Simulation summary

Crystal; Symmetry; System; Method; Remark; Result; experiment
Hf2S; P63/mmc; substitutional Sb on the Hf site, 1 in 16; DFT-r2SCAN; -; "lattice constant a 3.373 Å; lattice constant c 11.95 Å; mean distance from the doped site to its 3 nearest neighbours 2.885 Å; change in volume per atom 1.295 %"; -
dolerophanite (Cu2SO5); -; substitutional Bi on the Cu site (4-fold site), 25% Bi; DFT-r2SCAN; -; "lattice constant a 10.53 Å; lattice constant b 6.527 Å; lattice constant c 7.837 Å; mean distance from the doped site to its 4 nearest neighbours 2.351 Å; change in volume per atom 15.93 %"; -
Bi4Si3O12; I-43d; V substituting for Si, 1 in 6; DFT-r2SCAN; -; "lattice constant a 10.37 Å; mean distance from the doped site to its 4 nearest neighbours 1.775 Å; change in volume per atom 1.645 %"; -
HT-TiPtGe; Pnma; -; DFT-r2SCAN; -; "lattice constant a 6.405 Å; lattice constant b 3.880 Å; lattice constant c 7.515 Å; density 11.22 g/cm³; mean distance to the nearest neighbour 2.516 Å; shortest distance between two atoms 2.445 Å"; a = 6.381 Å (powder XRD, on the paper's own axes)
YCo4Ga8; I4/mmm; -; DFT-r2SCAN; -; "lattice constant a 8.415 Å; lattice constant c 5.130 Å"; -
Rh3CuZn2; Cmmm; -; DFT-r2SCAN; -; "lattice constant a 4.213 Å; lattice constant b 12.63 Å; lattice constant c 5.918 Å; density 10.61 g/cm³; mean distance to the nearest neighbour 2.564 Å; shortest distance between two atoms 2.555 Å"; -
Zr5Ge3; P63/mcm; Mn substituting for Zr (8-fold site), 1 in 20; DFT-r2SCAN; -; "lattice constant a 8.051 Å; lattice constant c 5.599 Å; mean distance from the doped site to its 8 nearest neighbours 2.818 Å; change in volume per atom -1.078 %"; -
CsAuSe3; C2/c; -; DFT-HSE06; -; "lattice constant a 6.683 Å; lattice constant b 14.00 Å; lattice constant c 7.894 Å; density 5.385 g/cm³; mean distance to the nearest neighbour 2.637 Å; β of the conventional cell 108.9 °"; a = 6.466, b = 13.75, c = 7.624 Å (single crystal, single-crystal X-ray diffraction, on the paper's own axes)
InGa4N2As3; R3m; -; DFT-r2SCAN; -; "lattice constant a 3.743 Å; lattice constant c 46.80 Å; density 5.670 g/cm³; mean distance to the nearest neighbour 2.218 Å; shortest distance between two atoms 1.923 Å"; -
HfCoNiSi3; R3m; -; DFT-r2SCAN; -; "lattice constant a 3.864 Å; lattice constant c 20.08 Å"; -
SrAgSn6; P4/mmm; -; DFT-r2SCAN; -; "lattice constant a 4.815 Å; lattice constant c 10.29 Å; density 6.317 g/cm³; mean distance to the nearest neighbour 3.075 Å; mean distance from Sr to its 16 nearest neighbours 3.959 Å"; -
Pt7PdGe2Si6; Pm; -; DFT-r2SCAN; -; "lattice constant a 5.657 Å; lattice constant b 3.612 Å; lattice constant c 12.05 Å"; -
2H delafossite CuAlO2; -; substitutional Zr on the Al site, 1 in 8; DFT-r2SCAN; -; "lattice constant a 2.918 Å; lattice constant c 11.35 Å; mean distance from the doped site to its 6 nearest neighbours 2.078 Å; change in volume per atom 5.733 %"; -
cubic BaSnO3; Pm-3m; Ce substituting for Ba, 1 in 8; DFT-PBEsol; -; "lattice constant a 4.134 Å; mean distance from the doped site to its 12 nearest neighbours 2.803 Å; change in volume per atom 0.880 %"; -
Ca4IrO6; R-3c; substitutional Ag on the Ca site (8-fold site), 1 in 16; DFT-r2SCAN; -; "lattice constant a 9.353 Å; lattice constant c 11.14 Å; mean distance from the doped site to its 8 nearest neighbours 2.632 Å; change in volume per atom 0.844 %"; -
stannite-type Cu2CdSnTe4; -; substitutional Sr on the Cd site, 1 in 4; DFT-HSE06; doubtful: the k-mesh, or the interpolation on it, may be too coarse; "lattice constant a 6.397 Å; lattice constant c 12.26 Å"; -
CuNb2Se6; -; 2D sheet; DFT-r2SCAN; -; "lattice constant a 3.412 Å; lattice constant b 18.73 Å; height between the outermost atoms 3.858 Å"; -
Hf3ZrN4; P-6m2; -; DFT-r2SCAN; -; "lattice constant a 3.147 Å; lattice constant c 10.86 Å"; -
NbW3MoC5; P3m1; -; DFT-r2SCAN; -; "lattice constant a 2.935 Å; lattice constant c 14.22 Å"; -
HfIrCoZn; F-43m; -; DFT-PBEsol; -; "lattice constant a 6.104 Å; density 14.46 g/cm³; mean distance to the nearest neighbour 2.643 Å; mean distance from Zn to its 8 nearest neighbours 2.643 Å"; -
Sc2Pt3CuSi4; P-4m2; substitutional Ag on the Pt site (12-fold site), 1 in 12; DFT-r2SCAN; -; "lattice constant a 3.897 Å; lattice constant c 10.50 Å; mean distance from the doped site to its 12 nearest neighbours 2.787 Å; change in volume per atom 0.440 %"; -
AgMnSnSe4; Imma; substitutional Pb on the Ag site, 1 in 4; DFT-PBEsol; -; "lattice constant a 7.569 Å; lattice constant b 8.051 Å; lattice constant c 10.90 Å; mean distance from the doped site to its 4 nearest neighbours 2.774 Å; change in volume per atom 3.703 %"; -
ScZr3O; R-3m; substitutional Hf on the Zr site, 1 in 21; DFT-r2SCAN; -; "lattice constant a 6.427 Å; lattice constant c 7.881 Å; mean distance from the doped site to its 2 nearest neighbours 2.236 Å; change in volume per atom -0.131 %"; -
α-quartz GeO2; -; -; DFT-HSE06; -; "lattice constant a 5.065 Å; lattice constant c 5.700 Å"; a = 4.987, c = 5.652 Å (α-quartz type, 299 K)